DFT results

| compound | space group | case | functional | remark | result | experimental value |
|---|---|---|---|---|---|---|
| AgCdCl$_3$ | No. 162 | - | r2SCAN-L | - | formation enthalpy -1.02 eV atom⁻¹ | - |
| SrGe4O9 | C2 | on the lattice of CaGe4O9 | HSE06 hybrid DFT | - | calculated min. direct gap 5.370 eV | - |
| MnS$_2$ | No. 164 | - | BEEF-vdW | without LO-TO splitting | top zone-centre optical mode 351 cm^-1 | MnS2 (pyrite, Pa-3): highest zone-centre phonon 480 cm⁻¹ (powder, Raman scattering in diamond anvil cell) |
| Hf$_3$S$_4$Te$_2$ | No. 12 | +2% equibiaxial strain in (100) | HSE06+D3(BJ) | - | mean density of states in a window of roughly ±0.2 eV centred on E$_F$ 0.036 states/eV per atom; energy difference ΔE with respect to the unstrained lattice 4.567 meV/atom; average in-plane stress (σ$_{xx}$ + σ$_{yy}$)/2 (tensile > 0) 1.442 GPa | - |
| AlAs$_4$In$_4$Sb | No. 160 | +1.5% shear deformation between [1-100] and [11-20] | r2SCAN meta-GGA | - | energy difference ΔE with respect to the unstrained lattice 0.658 meV/atom; shearing stress 0.490 GPa | - |
| Sn2TiS3Se3 | P3m1 | - | r2SCAN+D3(BJ) | - | electron effective mass m* 0.85 m_e | - |
| O$_6$SrTa$_2$ | No. 123 | - | mBEEF | - | calculated min. direct gap 3.099 eV | O6SrTa2 (orthorhombic, Pnma): band gap 4.4 eV |
| In$_4$OSTe$_4$ | No. 44 | - | HSE06 hybrid DFT | - | formation enthalpy -0.52 eV atom⁻¹ | - |
| Ag$_4$LaMg$_2$ | No. 139 | cell parameters taken from SrMg$_2$Ag$_4$ | r2SCAN meta-GGA | - | nearest-neighbor distance averaged over all atoms 2.859 Å; average distance from the La site to its 20 nearest neighbors 3.569 Å | - |
| GeSi$_2$Ti$_2$V | No. 65 | - | DFT (PBEsol) | - | average volume per atom 14.0 Å^3/atom | - |
| Al$_3$Hf$_2$Ti$_2$ | No. 191 | - | HSE06 hybrid DFT | - | formation enthalpy -0.30 eV atom⁻¹ | - |
| In$_2$LaPdSi | No. 44 | - | HSE06 hybrid DFT | - | Θ$_D$ (elastic) 282.1 K | - |
| TaW3N4 | Cmm2 | - | DFT (PBEsol) | - | Θ$_D$ (elastic) 532.2 K | - |
| CoFeSb | P4/nmm | - | PET-OMat-S (machine-learned potential) | - | min. optical phonon freq. at Γ (imag. as negative) 90.03 cm^-1 | - |
| WTa2VC3 | R3m | - | r2SCAN meta-GGA | - | crystallographic density D$_x$ 13.18 g/cm^3; nearest-neighbor distance averaged over all atoms 2.134 Å; a-axis length 3.059 Å; cell parameter along the c axis 29.51 Å; average distance from the W site to its 3 nearest neighbors 2.094 Å | - |
| Cl$_5$Cs$_2$Sc | No. 123 | - | DFT (PBEsol) | - | VRH shear modulus G 7.19 GPa; modulus of elasticity (Hill average) 18.03 GPa; C11 19.81 GPa; C12 2.08 GPa; C13 6.81 GPa | - |
| GaS | No. 160 | - | PET-OMat-S+D3(BJ) (machine-learned potential) | - | average volume per atom 21.4 Å^3/atom | GaS (P63/mmc): volume 21.57 Å³/atom (diffraction) |
| Nb | No. 70 | - | DFT (PBEsol) | without LO-TO splitting | top zone-centre optical mode 229 cm^-1 | - |
| AsB$_2$BaBiO$_7$ | No. 146 | - | r2SCAN meta-GGA | - | average electronic part of the relative permittivity 3.715; isotropically averaged refractive index n(λ → ∞) 1.927; signed birefringence (n$_ε$ − n$_ω$) -0.172 | - |
| AgCl$_6$Fr$_2$Mo | No. 225 | - | HSE06 hybrid DFT | - | average volume per atom 29.3 Å^3/atom | - |
| InAu2AsSe4 | P1 | - | DFT (PBEsol) | - | formation enthalpy -0.09 eV atom⁻¹ | - |
| Pb3ZnSSe3 | Amm2 | - | r2SCAN+rVV10+SOC | - | directionally averaged hole effective mass (harmonic mean) 0.203 m_e | - |
| FeLu$_3$Sb | No. 221 | - | r2SCAN meta-GGA | without LO-TO splitting | top zone-centre optical mode 177 cm^-1 | - |
| CoFeRhSi | No. 216 | -1% [001] uniaxial strain | DFT (PBEsol) | - | min. optical phonon freq. at Γ (imag. as negative) 134.9 cm^-1 | - |
| CSi$_2$ | No. 44 | - | PET-MAD-S 1.6 (machine-learned potential) | - | average volume per atom 12.8 Å^3/atom | - |
| O$_6$PbRuSc$_2$ | No. 146 | +1% equibiaxial strain in (0001) | SevenNet-l3i5 (machine-learned potential) | - | min. optical phonon freq. at Γ (imag. as negative) 81.48 cm^-1 | - |
| HfMgNiPd | No. 35 | - | SevenNet-l3i5 (machine-learned potential) | - | average volume per atom 17.1 Å^3/atom | - |
| C$_2$MoV$_2$ | No. 166 | - | HSE06 hybrid DFT | - | formation enthalpy -0.38 eV atom⁻¹ | - |
| GeOSc$_3$ | No. 221 | - | DFT (PBEsol) | - | mean density of states in a window of roughly ±0.2 eV centred on E$_F$ 0.894 states/eV per atom; VRH shear modulus G 43.37 GPa; modulus of elasticity (Hill average) 115.9 GPa; C11 178.6 GPa; C12 86.86 GPa; C44 41.79 GPa | - |
| BaO$_8$S$_2$Zn | No. 148 | - | r2SCAN meta-GGA | doubtful | directionally averaged hole effective mass (harmonic mean) 3.091 m_e | - |
| CaO$_8$TeZr$_2$ | No. 65 | -1.5% equibiaxial strain in (001) | HSEsol | - | calculated bandgap energy 4.34 eV | - |
| Mg$_2$Pb$_2$S$_5$Sn | No. 160 | - | DFT (PBEsol) | - | min. optical phonon freq. at Γ (imag. as negative) 37.85 cm^-1 | - |